Calculated properties

Task: estimate the DFT-HSE06 result for Na2AsS2Cl (space group Pc, #7).
Answer: calculated VBM–CBM gap 2.17 eV

As measured, CuTaO3 (R-3c) has a band gap of 2.23 eV (powder, diffuse reflectance).
Task: estimate the DFT-HSE06 result for CuTaO3 (space group R-3c).
Answer: calculated VBM–CBM gap 2.11 eV

Task: estimate the DFT-HSE06 result for columbite-type ZrTi2O6.
Answer: calculated VBM–CBM gap 4.85 eV

Task: estimate the vdW-DF-cx result for BaHSCl (space group C2/m).
Answer: calculated VBM–CBM gap 3.78 eV

In experiments on K2PdC2 (P-3m1), the optical gap is 2.55 eV (at the absorption edge's inflection point, at an unstated temperature, by diffuse reflectance, on a powder).
Q: What does DFT-r2SCAN give for K2PdC2 (potassium palladium carbide) (space group P-3m1, #164)?
A: The calculated VBM–CBM gap is 1.58 eV.

Task: estimate the DFT-HSE06 result for TlReO4 (thallium rhenium oxide) (space group P2_13, #198).
Answer: calculated VBM–CBM gap 4.92 eV

Task: estimate the DFT-HSE06 result for NaAlSi3O8 (space group P-1).
Answer: calculated VBM–CBM gap 6.87 eV

Task: estimate the DFT-PBEsol result for Cd(IO3)2 (space group P2_1, #4).
Answer: calculated VBM–CBM gap 3.15 eV

Task: estimate the r²SCAN+rVV10 result for VO (vanadium oxide) (space group Pmmn, #59).
Answer: calculated VBM–CBM gap 1.55 eV

Experiment gives CsPb2Br5 (I4/mcm) an optical gap of 3.8 eV (powder, diffuse reflectance onset).
Task: estimate the HSE06+D3 result for tetragonal CsPb2Br5 (space group I4/mcm).
Answer: calculated VBM–CBM gap 3.85 eV

Q: What does DFT-HSE06 give for PtSnS (platinum tin sulfide) (space group R3, #146)?
A: The calculated VBM–CBM gap is 1.24 eV.

Q: What does DFT-HSE06 give for Tl2Sr2(CO3)3 (space group I213)?
A: The calculated VBM–CBM gap is 4.83 eV.

Task: estimate the DFT-r2SCAN result for the Ce-Ru-Ga compound CeRuGa2 (space group Cmcm, #63).
Answer: calculated VBM–CBM gap 0.00 eV

Q: What does r²SCAN+rVV10 give for α-Tl2TeO3?
A: The calculated VBM–CBM gap is 1.94 eV.

Q: What does DD-RSH-CAM with spin-orbit coupling give for KCuSe (potassium copper selenide) (space group P6_3/mmc, #194)?
A: The calculated VBM–CBM gap is 2.03 eV.

Q: What does DD-r²SCANH with spin-orbit coupling give for BaHPO3 (space group R3m, #160)?
A: The calculated VBM–CBM gap is 8.01 eV.

Q: What does DFT-HSE06 give for Ge2SiO6 (space group P-31m)?
A: The calculated VBM–CBM gap is 4.28 eV.

Q: What does DFT-HSE06 give for LiCaAs (lithium calcium arsenide) (space group Pnma, #62)?
A: The calculated VBM–CBM gap is 1.81 eV.

Task: estimate the DFT-HSE06 result for Li2BiSbO6 (space group R3, #146).
Answer: calculated VBM–CBM gap 3.32 eV

Experiment gives AgRhO2 (R-3m) an optical gap of 1.7 eV (the onset of absorption, at an unstated temperature, by diffuse reflectance, on a powder in KBr).
Q: What does DD-r²SCANH with spin-orbit coupling give for delafossite AgRhO2?
A: The calculated VBM–CBM gap is 1.73 eV.

Task: estimate the DFT-HSE06 result for Cs2UO4 (cesium uranium oxide) (space group I4/mmm, #139).
Answer: calculated VBM–CBM gap 3.65 eV

Task: estimate the DFT-HSE06 result for AsOCl (space group P2_1/c, #14).
Answer: calculated VBM–CBM gap 3.59 eV

Task: estimate the DFT-r2SCAN result for LiTaOF4 (space group Cc, #9).
Answer: calculated VBM–CBM gap 5.17 eV

Task: estimate the DD-r²SCANH with spin-orbit coupling result for CaGa2N2 (space group P63/mmc).
Answer: calculated VBM–CBM gap 2.67 eV

Q: What does r²SCAN+rVV10 give for Rb2CdIn4As (space group P4mm)?
A: The calculated VBM–CBM gap is 0.00 eV.

Q: What does DFT-HSE06 give for Ba2CuO2F (space group R-3m, #166)?
A: The calculated VBM–CBM gap is 3.85 eV.

Q: What does DFT (LDA) give for MgZn2-type KAu2?
A: The calculated VBM–CBM gap is 0.00 eV.

Task: estimate the DFT-HSE06 result for ZnGeCl4 (space group P2_1/c, #14).
Answer: calculated VBM–CBM gap 4.72 eV

Q: What does DFT-HSE06 give for KNbO2 (potassium niobium oxide) (space group P6_3/mmc, #194)?
A: The calculated VBM–CBM gap is 1.81 eV.

Task: estimate the DFT-HSE06 result for Sr2(BH4)I3 (space group P3m1, #156).
Answer: calculated VBM–CBM gap 4.11 eV

Q: What does DFT-HSE06 give for RbSbO2 (space group C2/c)?
A: The calculated VBM–CBM gap is 3.13 eV.

Task: estimate the DFT-HSE06 result for gamma-PdCl2.
Answer: calculated VBM–CBM gap 2.09 eV